DFT results

According to PET-OMat-S (machine-learned potential), InAl$_{5}$P$_{6}$ (R3, #146) (constrained to the InGa$_{5}$P$_{6}$ lattice) (remark: without LO-TO splitting) has a highest optical phonon frequency at Γ of 432 cm^-1.
According to DFT-PBEsol, YbPdAu$_{4}$ (F$\bar{4}$3m, #216) (remark: doubtful: two programs disagree under PBEsol) has an electronic DOS in a window of about ±0.2 eV centered on the Fermi energy of 2.479 states/eV per atom.
According to BEEF-vdW, AgIn$_{2}$Au (I4mm, #107) has a V/N of 24 Å^3/atom.
According to PET-OMAD-S (machine-learned potential), In4PSb3 (R3m) has a minimum optical phonon frequency ω$_{min}$ at the Γ point (imaginary modes negative) of 29.55 cm^-1.
At the DFT-PBEsol level, Sr$_{3}$Mg$_{2}$Cu$_{2}$As$_{4}$ (P$\bar{3}$m1, #164) shows a V/N of 23 Å^3/atom.
At the DFT-HSE06 level, CaH$_{2}$ (Fm$\bar{3}$m, #225) shows a calculated energy gap of 1.1 eV.
According to DFT-PBEsol, Cr3Si-type Nb$_{3}$Sb (biaxially strained by -1.2% in the (110) plane) has an electronic DOS in a window of about ±0.2 eV centered on the Fermi energy of 0.580 states/eV per atom, a strain energy per atom of 5.181 meV atom⁻¹ and a direction-averaged in-plane stress σ$_{ip}$ (positive for tension) of -3.952 GPa.
At the HSE12+SOC level, W$_{2}$MoAl (Ama2, #40) shows an electronic DOS in a window of about ±0.2 eV centered on the Fermi energy of 0.328 states/eV per atom.
According to PET-OMat-S (machine-learned potential), AuGaSe$_{2}$ (R$\bar{3}$m, #166) has an elastic modulus C$_{11}$ of 59.59 GPa, an elastic modulus C$_{12}$ of 28.28 GPa, an elastic modulus C$_{13}$ of 35.70 GPa, an elastic modulus C$_{33}$ of 215.8 GPa and an elastic modulus C$_{44}$ of -0.04 GPa.
According to DFT-r2SCAN, AgAu$_{2}$In (P4/mmm, #123) has a Debye temperature from elastic constants of 134.1 K.
At the DFT-PBEsol level, Zn4SeS3F4 (P1) shows a Voigt–Reuss–Hill shear modulus of 9.87 GPa, a Young's modulus (Voigt–Reuss–Hill average) of 24.46 GPa, a highest Gamma-point phonon wavenumber of the calculated cell of 504.9 cm^-1, an enthalpy of mixing ΔH$_{mix}$ from the C2 end members ZnSeF and ZnSF of 2.448 meV atom⁻¹, a Poisson's ratio from the Hill-averaged bulk and shear moduli of 0.239 and a longitudinal acoustic velocity (polycrystalline average) of 2.861 km s⁻¹.
At the rev-vdW-DF2 level, K$_{3}$Ag$_{2}$AuCl$_{6}$ (C2/m, #12) shows a calculated energy gap of 3.2 eV.
According to DFT-HSE06, RbIBr$_{2}$ (P6$_{3}$/mmc, #194) has a V/N of 56 Å^3/atom.
According to DFT-r2SCAN, LaSbS$_{2}$F$_{2}$ (Pmn2$_{1}$, #31) (biaxially strained by +0.75% in the (001) plane) has a strain energy per atom of 0.747 meV atom⁻¹ and a direction-averaged in-plane stress σ$_{ip}$ (positive for tension) of 0.791 GPa.
At the DFT-r2SCAN level, CdCu$_{2}$ZnO$_{4}$ (P$\bar{4}$2m, #111) shows an incompressibility of 127 GPa.
At the DFT-PBEsol level, Fe$_{3}$Al (Fm$\bar{3}$m, #225) ((111) in-plane biaxial strain of +3.6%, no out-of-plane cell relaxation) shows a minimum optical phonon frequency ω$_{min}$ at the Γ point (imaginary modes negative) of 170.5 cm^-1.
According to DFT-PBEsol, MAX-phase Mo$_{2}$GaC (ε_[1$\bar{1}$00] = +2%, uniaxial) (remark: without LO-TO splitting) has a highest optical phonon frequency at Γ of 625 cm^-1.
At the DFT-r2SCAN level, BaBeAsH (P3m1, #156) shows a ρ$_{calc}$ of 4.982 g cm⁻³, an average nearest-neighbor distance ⟨d$_{NN}$⟩ of 1.955 Å, a unit-cell parameter a of 4.129 Å, a unit-cell edge length c of 5.017 Å and a mean bond length between the Ba site and its 3 nearest neighbours of 2.502 Å.
In the lab, SnS2 (P-3m1) shows a thermal conductivity of 3.45 W/(m K) (nanostructure, 16 nm, in the basal plane, 295 K, microfabricated thermoelectric measurement platform). At the r2SCAN+D3(BJ) level, 4H-SnS$_{2}$ shows a minimum optical phonon frequency ω$_{min}$ at the Γ point (imaginary modes negative) of 26.57 cm^-1, an average κ$_{L}$ at room temperature of 10.80 W/(m K), a κ$_{ph}$(300 K) perpendicular to the c axis of 15.23 W/(m K), a phonon thermal conductivity along the c-axis at room temperature of 1.923 W/(m K) and an average lattice thermal conductivity of the isotopically pure crystal at room temperature of 11.04 W/(m K).
According to PET-MAD-S 1.6 (machine-learned potential), Ba2RhVO6 (Fm-3m) has an incompressibility of 174 GPa.
According to DFT-r2SCAN, HfZr$_{2}$N$_{4}$ (Cm, #8) (remark: doubtful) has a harmonic mean of the directional hole effective masses of 0.703 m_0.
According to EAM (force field), Mo$_{2}$PtCo (Pmm2, #25) has an incompressibility of 147 GPa.
According to DFT-r2SCAN, VRh (Cmmm, #65) has a minimum optical phonon frequency ω$_{min}$ at the Γ point (imaginary modes negative) of 142.2 cm^-1.
At the DFT-PBEsol level, NiPtGe (F-43m) shows a V/N of 15 Å^3/atom.